DFT results

According to GGA-PBE, trigonal ZnGeN2 (P3m1) ((10-10) in-plane biaxial strain of +0.8%) has a lattice constant c of 5.402 Å, a density of 5.690 g/cm³, a mean distance to the nearest neighbour of 1.896 Å, a shortest distance from Zn to its first shell of neighbours of 1.991 Å, a longest distance from Zn to its first shell of neighbours of 2.139 Å and a strain normal to the (10-10) plane of -0.565 %. At the CHGNet 0.3.0 (machine-learned potential) level, BN (F-43m) (+1% biaxial strain in the (001) plane) (remark: without LO-TO splitting) shows a highest zone-center phonon of 827 cm⁻¹. Experiment gives unstrained BN (zinc blende (cubic), F-43m) a highest zone-centre phonon of 1056 cm⁻¹ (Raman scattering). At the PET-OMat-S (machine-learned potential) level, BaPb7Zn4S12 (Pm) shows a bulk modulus of 29 GPa. According to PBE+U, perovskite RbMnF3 (Pm-3m) (-4.5% biaxial strain in the (001) plane) has a magnetic moment of 0.0 μB per atom. According to RPBE, zinc blende ZnTe (at a pressure of 2 GPa) has a volume of 29 Å³ per atom. In experiments on ZnTe (F-43m) at ambient pressure, the volume is 28.22 Å³/atom (diffraction). According to PBE0@PBE, orthorhombic LiBiSeTe (Pmn2_1) (+2% strain applied along the [001] axis) has a theoretical band gap of 2.0 eV. According to GGA-PBEsol, trigonal Sn2GeTe3 (P-3m1) (applied [1-100]–[0001] shear of +3.6%) has an energy relative to the unstrained cell of 6.783 meV/atom and a shear stress of 2.053 GPa. At the SevenNet-0 (machine-learned potential) level, trigonal Nb2SnO6 (P-3m1) shows an elastic constant C44 of 65.29 GPa, a Poisson's ratio (Hill average) of 0.313, a longitudinal speed of sound in a polycrystal of 6.033 km/s, a transverse speed of sound in a polycrystal of 3.149 km/s and an elastic Debye temperature of 459.2 K. At the AM05 level, SrTi2SnO6 (P4/mmm) (at 1.5 GPa) shows a volume of 12 Å³ per atom. According to PET-OMat-S (machine-learned potential), orthorhombic Ta2CoCu (Amm2) (remark: doubtful: it relaxed to a cell whose proportions differ from the given one's by over 8%; without LO-TO splitting) has a highest zone-center phonon of 248 cm⁻¹. At the GGA-PBE level, cubic Cs2SnBr6 (Fm-3m) (remark: doubtful) shows a hole mass (harmonic mean over directions) of 1.500 m_e. According to LDA, monoclinic ordered ZnGe0.5Si0.5N2 (Pc) (-0.5% strain applied along the [001] axis) has an electron effective mass of 0.26 electron masses. At the LDA level, hexagonal ordered W0.5Mo0.5STe (P-6m2) (+1% strain applied along the [0001] axis) shows a lowest optical phonon at the zone centre (negative if imaginary) of 32.52 cm⁻¹. At the HSE06@PBE level, trigonal YGa3Al2N6 (P3m1) shows a theoretical smallest direct gap of 3.105 eV. At the GGA-PBEsol level, hexagonal HgLi5 (P-6m2) shows a formation energy of -0.1 eV per atom. According to PBE+U, Gd3Ni6Si4P2 (Immm) has a lattice constant a of 3.955 Å, a lattice constant b of 9.534 Å and a lattice constant c of 11.88 Å. At the PBEsol0 level, NdOCl (Cmme) shows a theoretical band gap of 5.3 eV. Measurements on NdOCl (P4/nmm) find a band gap of 4.57 eV (nanostructure). According to GGA-PBE, trigonal Al3PAsSb (P3m1) (at a pressure of 2 GPa) has a lattice constant a of 4.072 Å, a lattice constant c of 10.02 Å, a density of 3.563 g/cm³, a mean distance to the nearest neighbour of 2.447 Å, a shortest distance from P to its first shell of neighbours of 2.371 Å and a longest distance from P to its first shell of neighbours of 2.449 Å. At the GGA-PBE level, tetragonal Mn5Sn3Ge4 (I4mm) shows a largest spin moment on one atom of 2.400 μB. At the MACE-MPA-0 (machine-learned potential) level, In2GaAlO6 (Cm) shows a shear modulus (Hill average) of 40.79 GPa and a Young's modulus (Hill average) of 107.8 GPa. According to GGA-PBE, orthorhombic CoCrO4 (Cmcm) ((010) in-plane biaxial strain of +1.6%) (remark: doubtful) has a density of states within about 0.4 eV of the Fermi level of 0.551 states/eV per atom and a spin polarisation near the Fermi level of -86.91 %. According to WC, W5Co (Cmmm) (at 2.5 GPa) has a magnetic moment of 0.3 μB per atom. According to optB88-vdW, PbGe3S4 (Pm) has a formation energy of -0.5 eV per atom. At the GGA-PBEsol level, orthorhombic YAlO3 (Imma) shows a static dielectric constant of 23. As measured, YAlO3 (phase not stated) has a static permittivity of 16 (77 K, at 10 GHz). According to CHGNet 0.3.0 (machine-learned potential), trigonal Ga3P2As (P3m1) (applied [11-20]–[0001] shear of +3%) has an energy relative to the unstrained cell of 0.702 meV/atom and a shear stress of 0.355 GPa. At the HSE06@PBE level, trigonal ordered Na1.5Li1.5P (P3m1) shows a theoretical band gap of 1.8 eV. According to GGA-PBEsol, monoclinic ordered Hf0.25Zr0.25Ti0.5Si (Pm) ((010) plane strained biaxially by +2.25%, remaining dimensions unchanged) has a density of states within about 0.2 eV of the Fermi level of 0.317 states/eV per atom, an energy relative to the unstrained cell of 16.25 meV/atom and a mean in-plane stress, positive in tension of 7.301 GPa. According to GFN1-xTB (tight binding), moissanite-6H (SiC) ((0001) plane strained biaxially by +1.6%, remaining dimensions unchanged) has an electron effective mass of 0.62 electron masses. Experiment gives unstrained SiC (6H, P63mc) an electron mass of 0.69 m_e. At the r²SCAN level, tetragonal VO2 (I4/mmm) shows a lattice constant a of 9.851 Å, a lattice constant c of 5.794 Å, a density of 1.960 g/cm³, a mean distance to the nearest neighbour of 1.768 Å, a shortest distance from V to its first shell of neighbours of 1.767 Å and a longest distance from V to its first shell of neighbours of 1.770 Å. In the lab, VO2 (P21/c) shows a density of 4.65 g/cm³. According to GGA-PBEsol, rhombohedral InAg3O2 (R-3m) (at a pressure of 7.5 GPa) has a lowest optical phonon at the zone centre (negative if imaginary) of 35.17 cm⁻¹. According to r²SCAN, wurtzite AlSb (-2.25% strain along the [0001] axis, no transverse cell relaxation) has a lowest optical phonon at the zone centre (negative if imaginary) of 46.38 cm⁻¹. At the SevenNet-l3i5 (machine-learned potential) level, hexagonal LaGaO3 (P6_3/mmc) shows a volume of 14 Å³ per atom. When LaGaO3 (Pnma) is measured, the volume is 11.74 Å³/atom (diffraction).